Computed values

Formula  Space group  System  Functional  Remark  Result  expt.
Ca2NbN3  #15  -  DFT (PBEsol)  -  static relative permittivity 71  -
In2GaAsSb2  P3m1  +1.5% biaxial strain in the (0001) plane  HSEsol  -  computed band gap 0.0 eV  -
Sc5Ga3N8  #47  -  DFT (PBEsol)  doubtful  static relative permittivity 103  -
YNi4Sn  Cmmm  -  r2SCAN+rVV10  -  E_f -0.4 eV/atom  -
ZnCd3Hg2Se4Te2  #8  -  r2SCAN meta-GGA  -  volume 30 Å³/atom  -
VWGe2Si2  #99  -  HSE03+SOC  -  computed band gap 0.0 eV  -
BaSrNiGa  #160  at 2 GPa  HSE03  -  volume 32 Å³/atom  -
WPd3  I4/mmm  at 5 GPa  HSE06 hybrid DFT  without LO-TO splitting  highest-frequency Γ mode without LO–TO splitting 242 cm^-1  -
AuAl  #198  -  optB88-vdW  -  computed band gap 0.0 eV  AuAl (phase not stated): band gap 0 eV (metallic, no gap)
Pd2B  #58  under biaxial strain of -3.6% in the (100) plane  r2SCAN meta-GGA  -  volume 12 Å³/atom  unstrained Pd2B (Pnnm): volume 12.47 Å³/atom (diffraction)
Cs3SbTe3  #160  -  DFT-LDA  -  E_f -0.8 eV/atom  -
Ti2Pt2S6TeSe  #8  constrained to the Sn2Pt2S6TeSe lattice  HSE06+D3(BJ)  -  computed minimum direct band gap 0.729 eV  -
Mg3ZnO4  #123  -4.5% [100] uniaxial strain  PET-MAD-S 1.6 (machine-learned potential)  -  elastic strain energy 19.95 meV per atom; uniaxial stress (tension positive) -15.73 GPa  -
HgMoO4 (mercury(II) molybdate)  #15  under uniaxial strain of +2.4% in the [100] direction, other dimensions fixed  DFT-LDA  -  computed band gap 2.0 eV  -
CaLaRu2Sn2  P4mm  -  optB88-vdW  doubtful: it includes the strain energy of another functional's geometry  E_f -0.5 eV/atom  -
Be2SSe  #115  -  HSE06 hybrid DFT  -  computed minimum direct band gap 3.628 eV  -
Hf3TaC4  #139  -  BEEF-vdW  -  density of states within about 0.2 eV of the Fermi energy 0.196 states/eV per atom  -
Zr2NiAg  Fm-3m  -  r2SCAN meta-GGA  -  density ρ 7.934 g/cm3; mean nearest-neighbour distance 2.873 angstrom; unit-cell parameter a 6.636 angstrom; average Zr-site bond length (8 nearest neighbors) 2.873 angstrom  -
Ca3Cd2As4  C2/m  on the lattice of Ca3Cd2P4  DFT (PBEsol)  without LO-TO splitting  highest-frequency Γ mode without LO–TO splitting 236 cm^-1  -
AgInC4N4  #215  -  DFT-LDA  -  volume 24 Å³/atom  -
V4C2PS  #187  -  SevenNet-l3i5 (machine-learned potential)  -  stiffness matrix element C44 111.3 GPa; Poisson's ratio (Voigt–Reuss–Hill average) 0.319; longitudinal sound speed in the polycrystalline material 7.056 km s⁻¹; transverse sound velocity vt of the polycrystalline aggregate 3.636 km s⁻¹; Debye characteristic temperature from elastic data 541.3 K  -
beta-strontium aluminate  #182  -  MACE-MPA-0 (machine-learned potential)  without LO-TO splitting  highest-frequency Γ mode without LO–TO splitting 1001 cm^-1  -
PtPd2Mg  #123  -  vdW-DF3-opt2  -  volume 15 Å³/atom  -
InGa2B2As5  #160  -  PET-MAD-S 1.6 (machine-learned potential)  -  Hill-averaged shear modulus GH 49.62 GPa; polycrystalline Young's modulus (Hill) 122.4 GPa; stiffness matrix element C11 133.6 GPa; stiffness matrix element C12 39.68 GPa; stiffness matrix element C13 39.74 GPa; stiffness matrix element C33 193.3 GPa  -